Computed values

At the EAM (force field) level, PdPt₅Ag₂ (Immm, #71) shows an isotropic shear modulus μ (Hill approximation) of 63.59 GPa, an aggregate Young's modulus Y (VRH) of 175.8 GPa, a maximum zone-centre phonon frequency ω_max of the modelled cell of 219.2 cm^-1, an excess enthalpy over a mechanical mixture of Cmmm Pd₃Ag and Cmmm Pt₃Ag of 19.22 meV per atom, a νH of 0.382 and a vL (polycrystal) of 4.309 km/s. At the r2SCAN level, AgMnInSe3 (P1) (remark: doubtful) shows a directional harmonic mean hole mass ⟨1/mh*⟩⁻¹ of 1.000 m_e. At the HSE06 level, Be2SnSiAs4 (I-4) (-1.6% biaxial strain in the (110) plane) shows a frequency of the lowest Γ-point optical mode (negative values denote imaginary frequencies) of 98.70 cm^-1. According to PBEsol, Ag₂In (R3m, #160) has a volume of 18.7 Å^3/atom. According to r2SCAN, δ1-MoN (+3.6% shear strain between [11-20] and [0001]) has a nearest-neighbor distance averaged over all atoms of 2.146 angstrom, a d_min(N–first shell) of 2.146 angstrom and a longest N–neighbour distance in the first coordination sphere of 2.213 angstrom. According to r2SCAN, stannite Ag₂ZnGeS₄ has a lattice parameter a of 5.321 angstrom, a cell parameter along the c axis of 12.12 angstrom, a crystal density of 4.666 g/cm3, a nearest-neighbor distance averaged over all atoms of 2.330 angstrom and a S–neighbour distance averaged over the 4 closest atoms of 2.421 angstrom. In experiments on it, a = 5.75, c = 10.343 Å (tetragonal). In experiments on Ag2ZnGeS4 (tetragonal), the density is 4.6799 g/cm³ (calculated from X-ray cell). According to SG4, Sc6PdAuIn4 (I4/mmm) has a volume of 20.7 Å^3/atom. At the PBEsol level, BaHfP2O8 (C2/m) (-0.75% uniaxial strain along [001]) (remark: without LO-TO splitting) shows a maximum zone-center phonon frequency (no LO-TO splitting) of 1176 cm^-1. At the PBEsol level, CsNaS (R3̄m, #166) (remark: doubtful) shows a directional harmonic mean hole mass ⟨1/mh*⟩⁻¹ of 5.069 m_e. According to r2SCAN+D3(BJ), fcc Cu (+2% uniaxial strain along [110]) has a density of states within about 0.2 eV of the Fermi energy of 0.282 states/eV per atom, an avg. Fermi velocity vF of 11.45 10⁵ m/s, a ħω_p (directional average) of 9.318 eV, a direction-averaged resistivity scaling figure of merit (ρ0λ) of 6.507 10⁻¹⁶ Ω m², a strain-induced change in total energy of 2.102 meV per atom and a uniaxial stress σ (positive in tension) of 2.890 GPa. Experimentally, unstrained Cu (Fm-3m) has a plasma energy of 9.3 eV (bulk, Drude parameter). According to rVV10, 1T-NbTe₂ has a crystal density of 6.898 g/cm3, a nearest-neighbor distance averaged over all atoms of 2.841 angstrom, a lattice parameter a of 3.739 angstrom, a cell parameter along the c axis of 6.922 angstrom and a ⟨dNN⟩ (Nb site, 6-fold coordination) of 2.841 angstrom. When NbTe2 (C2/m) is measured, the density is 7.6 g/cm³. When NbTe2 (P-3m1) is measured, a = 3.66 Å (nanostructure). According to SevenNet-0 (machine-learned potential), Cd4SSeTe2 (Cm) has a K0 of 37 GPa. According to PBEsol, BaBO₃ (P1, #1) (at 3 GPa) (remark: without LO-TO splitting) has a maximum zone-center phonon frequency (no LO-TO splitting) of 1408 cm^-1. According to r2SCAN, TiAg₂Sb (P4/mmm, #123) has a heat of formation of -0.09 eV/atom. According to r2SCAN, zinc blende BN has a mean κ_lat (T = 300 K) of 818.0 W/(m·K) and a direction-averaged lattice contribution to the thermal conductivity at 300 K with every element isotopically pure of 1812 W/(m·K). Measurements on it find a thermal conductivity of 748 W/(m K) (cubic, 300 K). At the rVV10 level, InSbGeSe4 (R3m) shows a heat of formation of -0.33 eV/atom.